ordered InAs₀.₇₅Sb₀.₂₅ in R3m, No. 160 by GFN1-xTB (tight binding) => average volume per atom 29.7 Å³/atom
fluorite-type SrCl2 in Fm-3m by DFT-PBEsol => average volume per atom 27.5 Å³/atom [expt.: volume = 28.30 Å³/atom (diffraction)]
TaVSi2P2 in P4mm by vdW-DF3-opt1 => average volume per atom 14.1 Å³/atom
Pb₂Zn₂S₃Se in R3̄m, No. 166 by PET-OMAD-S (machine-learned potential) => average volume per atom 20.9 Å³/atom
Ni₂PdPt₃Sb₆ in R3̄, No. 148 by OFR2 => average volume per atom 19.3 Å³/atom
CoCu₂In₂ in P3m1, No. 156 by DFT-r2SCAN (remark: doubtful) => average volume per atom 16.4 Å³/atom
Nb₆Ga₂C in P4/mmm, No. 123 by DFT-HSE06 => average volume per atom 16.0 Å³/atom
Zr₃N₂ in R3̄c, No. 167 by PET-OMat-S (machine-learned potential) => average volume per atom 14.5 Å³/atom